Calculated properties

galena (PbS) (Fm-3m, no. 225), (001) surface plane, film 18.1 angstroms in thickness by GGA-PBE -> surface energy 0.16 J m⁻²
marcasite-type FeP2 (Pnnm), (010) surface, 16.9 Å film by r²SCAN (remark: doubtful) -> VBM depth below vacuum 5.45 eV
Pt2CdGa3 (Pn-3m) by GGA-PBEsol -> theoretical bandgap 0.00 eV
GeSiO4 (P-421m, no. 113), (001) surface plane, film 11.1 angstroms in thickness by PW91 (remark: doubtful: it includes the strain energy of another functional's geometry) -> surface energy 2.26 J m⁻²
GaAl3P4 (P1) by r²SCAN -> a-axis length 3.867 angstrom, b-axis lattice constant 6.695 angstrom, cell length c 6.696 angstrom
Zr2Sn2S4Te3Se, sheet by GGA-PBEsol (remark: doubtful) -> work function Φ 5.44 eV
C54 TiSi2 by GGA-PBE -> a-axis length 4.808 angstrom, b-axis lattice constant 8.271 angstrom, cell length c 8.578 angstrom, density 4.051 g cm⁻³, average nearest-neighbor distance ⟨dNN⟩ 2.545 angstrom, min. internuclear distance 2.537 angstrom; vs lab value: a = 4.8, b = 8.27, c = 8.55 Å (quoted from Rosenkranz and Frommeyer, on the paper's own axes), density = 4.043 g/cm³
Y5InN6 (C2/m, no. 12) by GGA-PBE -> atomic volume 14.5 Å³/atom
Mg4Se3Te (Cm), (010) surface, 10.7 Å film by HSE -> electron affinity 3.16 eV
alumotantite (AlTaO4) by GGA-PBE (remark: doubtful: it includes the strain energy of another functional's geometry) -> E_f -2.93 eV per atom
TiHfCN (R3m), (11-20) surface, 4.7 Å film by GGA-PBE -> work function Φ 3.15 eV
ilmenite-type ZnGeO3 (R-3, no. 148) by GGA-PBEsol -> theoretical widest gap in the density of states around EF 2.049 eV, theoretical energy separation between the highest filled and lowest empty states 2.049 eV
HfSnO4 (Cmmm, no. 65), (100) surface plane, film 10.2 angstroms in thickness by DFT-LDA (remark: doubtful: it includes the strain energy of another functional's geometry) -> surface energy 1.31 J m⁻²
B2NP (R3m, no. 160), (11-20) surface plane, film 8.7 angstroms in thickness by DFT-LDA -> VBM depth below vacuum 5.02 eV
PbCl2-type SrF2, (001) surface plane, film 14.8 angstroms in thickness by PBE0@PBE -> electron affinity 0.62 eV
CuAu-ordered Ga2PAs, neutral P(i) defect, simulation box of 32 atoms by DFT-LDA -> M_tot per cell 0.926 μB, largest on-site spin moment 0.274 μB
WMoO4Br4 (Pm, no. 6), free-standing 2D crystal, 1 ML by optB88-vdW -> VBM depth below vacuum 6.93 eV
CaGaGeH (P3m1, no. 156), (11-20) surface plane, film 4.2 angstroms in thickness by HSE06@PBE -> electron affinity 3.18 eV
CoIrNi6Ge4Si4 (Pm) by PET-OMat-S (machine-learned potential) -> GH 63.44 GPa, aggregate Young's modulus Y (VRH) 167.7 GPa, highest Γ-point phonon frequency of the simulation cell 402.2 cm^-1, mixing energy relative to CoNi3Ge2Si2 and IrNi3Ge2Si2 in the Pm structure -0.051 meV per atom, polycrystalline Poisson's ratio ν (Hill average) 0.322, longitudinal acoustic velocity (polycrystalline average) 5.518 km s⁻¹
TaNbO5 (Pm) by GGA-PBEsol -> a-axis length 3.841 angstrom, b-axis lattice constant 3.855 angstrom, cell length c 6.771 angstrom, β (conventional cell) 106.0 °
NiAgAl2 (C2/m, no. 12), (010) surface plane, film 5.7 angstroms in thickness by GGA-PBE -> average nearest-neighbor distance ⟨dNN⟩ 2.505 angstrom, slab thickness between the outermost nuclei 4.304 angstrom, min. internuclear distance 2.412 angstrom
WMoTe4 (P-6m2, no. 187), neutral V(W) defect, simulation box of 24 atoms by rev-vdW-DF2 -> average outward breathing displacement of the defect's nearest neighbours -0.074 angstrom, largest atomic shift in the host crystal 0.274 angstrom
InGa3N4 (P63mc, no. 186), neutral Ga(In) defect, simulation box of 48 atoms by HSE -> theoretical widest gap in the density of states around EF 2.376 eV, theoretical energy separation between the highest filled and lowest empty states 2.376 eV; vs lab value: InGa3N4 (alloy, P63mc): band gap = 2.55 eV (film, 105 nm, 295 K, optical transmission)
ZrHfGe2Si2 (C2, no. 5) by DFT-LDA -> density of states within about 0.4 eV of the Fermi energy 0.345 states/eV per atom
InAlO3 (C2/m), (100) surface, 6.4 Å film by GGA-PBE -> electron affinity 4.21 eV
YTaO4 (I-4m2, no. 119), neutral V(O) defect (next to 1 Ta and 2 Y), simulation box of 30 atoms by GGA-PBEsol (remark: doubtful) -> M_tot per cell 0.221 μB, largest on-site spin moment 0.033 μB
Pt6Li3Pd (Pm, no. 6) by GGA-PBEsol -> mean nearest-neighbour (NN) distance of palladium for a coordination number of 12 2.712 angstrom, mean nearest-neighbour (NN) distance of lithium for a coordination number of 12 2.686 angstrom
ZrNF (F-43m), (110) surface, 5.5 Å film by HSE -> VBM depth below vacuum 5.53 eV
CuInP2Se6 (P-31c, no. 163) by PBEsol+D3(BJ) (remark: doubtful: the gap is so narrow that the bands may be crossed or inverted) -> theoretical bandgap 0.09 eV
Al5GaN6 (P31m), (10-10) surface, 9.4 Å film by GGA-PBEsol -> theoretical bandgap 2.82 eV
ZrOSe (P4/nmm), (100) surface, 5.5 Å film by HSE06@PBE -> VBM depth below vacuum 5.29 eV
Sb2SeTe2 (P1), neutral O interstitial, 30-atom cell by HSEsol -> theoretical widest gap in the density of states around EF 0.528 eV, theoretical energy separation between the highest filled and lowest empty states 0.528 eV; vs lab value: undoped Sb2SeTe2 (alloy, R-3m): band gap = 0.24 eV (300 K, infrared transmission)